| compound | symmetry | functional | volume [Å³ per atom] | experiment |
|---|---|---|---|---|
| rhombohedral Mo31O45(TeO3) | #146 | r²SCAN+U | 12.1 | - |
| triclinic CrGe15Te8Se8 | #1 | r²SCAN | 25.6 | - |
| cubic NiGe | #221 | r²SCAN | 12.6 | NiGe (Pnma): volume = 13.40 Å³/atom (diffraction) |
| monoclinic HgSnS | #11 | r²SCAN+rVV10 | 27.4 | - |
| monoclinic Zr6CN2 | #12 | r²SCAN | 16.8 | - |
| TcZn8Si7Sb16 | I-4 | GGA-PBEsol | 27.0 | - |
| Ca3In2Cl8 | C2/m | r²SCAN+rVV10 | 31.4 | - |
| wurtz-stannite Ag2HgGeS4 | - | HSE | 23.4 | - |
| rhombohedral Mn3Pd5Sn2 | #166 | r²SCAN+rVV10 | 15.8 | - |
| rhombohedral GaSiSe | #160 | r²SCAN+D4 | 23.5 | - |
| monoclinic Sc8Sb4Se3 | #12 | r²SCAN | 24.1 | - |
| tetragonal NaMg30AlO32 | #123 | r²SCAN | 9.3 | - |